Calculated properties

| Compound | Symmetry | Case | experiment | Functional | Remark | Result |
|---|---|---|---|---|---|---|
| tetragonal AlCoRhTi | P4mm | neutral vacancy on the aluminum sublattice, 32 atoms per supercell | - | RPBE | - | mean density of states in a window of roughly ±0.4 eV centred on E_F 0.552 states/eV per atom |
| hexagonal hafnium monocarbide | P63mc | nitrogen-for-carbon substitution (site 2 of 2), 1 in every 16 substituted | - | r2SCAN+D3(BJ)-ATM+SOC | doubtful: it includes the strain energy of another functional's geometry | substitution energy E_sub -2.5 eV |
| rhombohedral ordered In0.5Al0.5GaO3 | R3 | - | - | MACE-MPA-0+D3(BJ) (machine-learned potential) | - | Debye temperature Θ_D from the average sound velocity 579.1 K |
| rhombohedral GaLu3O6 | R-3 | - | - | r²SCAN | - | conduction-band effective mass 0.41 mₑ |
| tetragonal Zn8SnMgO10 | P-4 | - | - | GGA-PBE | - | average volume per atom 13 Å³/atom |
| (110) double perovskite MoCaBa2O6 surface | - | 11.8 Å thick film | - | GGA-PBEsol | - | specific surface energy 0.9 J m⁻² |
| cubic RuSi2 | Fm-3m | - | - | MACE-MPA-0 (machine-learned potential) | - | highest zone-center phonon frequency of the computed cell 330.4 cm⁻¹ |
| A15 trivanadium silicide | Pm-3n | zinc-for-silicon substitution, with 25% zinc | - | GGA-PBE | doubtful | mean density of states in a window of roughly ±0.4 eV centred on E_F 1.257 states/eV per atom |
| monoclinic Hg3Cd2ZnS3Te3 | Cm | neutral antisite tellurium on the mercury sublattice (site 1 of 2), relative to the pure elements, supercell of 36 atoms | - | r²SCAN | - | E_form 1.8 eV |
| monoclinic zirconium oxide | P21/c | nitrogen-for-oxygen substitution (4-fold site), with 6.25% nitrogen | - | GGA-PBE | - | lattice parameter along the a axis 5.162 Å; unit-cell parameter b 5.286 Å; lattice parameter c 5.405 Å; doped-site bond distance d_avg, averaged over the 4 nearest neighbours 2.252 Å; ΔV_atom/V_atom 0.639 % |
| D019 SnTi3 | - | - | - | GGA-PBE | - | mean density of states in a window of roughly ±0.2 eV centred on E_F 1.079 states/eV per atom |
| monoclinic ordered ScTa0.5Nb0.5O4 | P2 | - | - | GGA-PBEsol | doubtful: it includes the strain energy of another functional's geometry | heat of formation -3.2 eV/atom |
| orthorhombic NbPb2ScO6 | Amm2 | - | - | r²SCAN | - | average volume per atom 14 Å³/atom |
| chalcopyrite magnesium silicon nitride | I-42d | - | MgSiN2 (Pna21): band gap = 5.6 eV (X-ray emission and absorption) | HSE | - | calculated band-gap energy 4.7 eV |
| tetragonal ordered In0.5Al0.5P | P-4m2 | neutral antisite indium on the phosphorus sublattice, relative to the pure elements, supercell of 32 atoms | - | GGA-PBE | doubtful: it includes the strain energy of another functional's geometry | E_form 3.7 eV |
| (11-20) rhombohedral ordered Ba0.5Sr0.5O surface | R-3m | 5.7 Å thick film | - | GGA-PBE | - | average nearest-neighbor distance 2.550 Å; distance between the top and bottom atomic planes of the slab 3.782 Å; shortest interatomic distance d_min 2.494 Å |
| BiPd | P63/mmc | (11-20) surface, 8.5 Å film | - | WC | doubtful | mean density of states in a window of roughly ±0.2 eV centred on E_F 0.570 states/eV per atom |
| orthorhombic ordered Mg0.5Hg0.5Se0.25S0.75 | Fmm2 | antimony-for-sulfur substitution (site 1 of 2), 1 in every 12 substituted | - | r²SCAN | - | lattice parameter along the a axis 8.364 Å; unit-cell parameter b 8.311 Å; lattice parameter c 11.82 Å; doped-site bond distance d_avg, averaged over the 4 nearest neighbours 2.740 Å; ΔV_atom/V_atom 2.280 % |
| (11-20) rhombohedral ordered K2Se0.5Te0.5 surface | R-3m | 5.6 Å thick film | - | HSE06@PBE | - | CBM depth below vacuum 1.6 eV |
| C15 V2Ta | - | tungsten-for-tantalum substitution, 1 in every 8 substituted | - | r²SCAN | - | lattice parameter along the a axis 7.083 Å; doped-site bond distance d_avg, averaged over the 16 nearest neighbours 2.956 Å; ΔV_atom/V_atom -0.779 % |
| rhombohedral CdSiN2 | R3m | oxygen-for-nitrogen substitution (4-fold site), 1 in every 14 substituted | - | LDA | doubtful: it includes the strain energy of another functional's geometry | substitution energy E_sub -3.1 eV |
| cubic Ru2Mg3 | P4132 | - | a = 6.935 Å (293 K, diffraction) | GGA-PBEsol | - | lattice parameter along the a axis 6.883 Å; ρ 5.604 g/cm³; average nearest-neighbor distance 2.688 Å; shortest interatomic distance d_min 2.530 Å |
| (010) orthorhombic MgSiSb2 surface | Pna21 | 9.0 Å thick film | - | GGA-PBE | - | specific surface energy 0.4 J m⁻² |
| tetragonal ordered CuS0.5Te0.5 | P4mm | - | - | PBE+D3(BJ) | - | average volume per atom 18 Å³/atom |